First-principles data

Crystal	Space group	System	Method	Result	expt.
HfS	Fm-3m	-	r2SCAN meta-GGA	total magnetic moment per atom 0.00 μ_B/atom	-
Fe3Al	R-3m	-	r2SCAN meta-GGA	E_form -0.19 eV per atom	Fe3Al (Fm-3m): formation enthalpy = -78 kJ/mol, or -0.202 eV/atom (assessed experimental data)
aluminum antimonide	-	-	r2SCAN meta-GGA	calculated direct band gap 2.03 eV	smallest direct gap = 2.22 eV (zincblende)
Y₃BiTe₂	C2/m, No. 12	-	r2SCAN meta-GGA	E_form -1.41 eV per atom	-
In4SbS3	I4/mmm	neutral In vacancy	r²SCAN+rVV10	change in total supercell magnetisation on introducing a vacancy 0.00 μ_B	-
HgBeTe₂	I-42d, No. 122	-	HSE06 hybrid DFT	calculated direct band gap 1.91 eV	-
BaMg₅Ga₂	Immm, No. 71	-	r2SCAN meta-GGA	bulk modulus K 39 GPa	-
barium tellurate	P2₁/c, No. 14	neutral Va_{O} center, O-rich growth conditions	r2SCAN meta-GGA	energy of formation 2.02 eV	-
orthorhombic perovskite bismuth indate	Pna2₁, No. 33	-	DD-r²SCANH with spin-orbit coupling	bandgap difference (lowest direct − fundamental, DD-r2SCANH) 0.11 eV	-
chalcopyrite CuGaTe2	I-42d	neutral Cu vacancy	r2SCAN meta-GGA	change in total supercell magnetisation on introducing a vacancy 0.00 μ_B	-
YGa₇Se₂₀	Cm, No. 8	-	rev-vdW-DF2	total magnetic moment per atom 0.00 μ_B/atom	-
Pr₂C₂Te	C2/c, No. 15	-	HSE06 hybrid DFT	density ρ 6.29 g cm⁻³; energy relative to the most stable decomposition products -54 meV per atom	-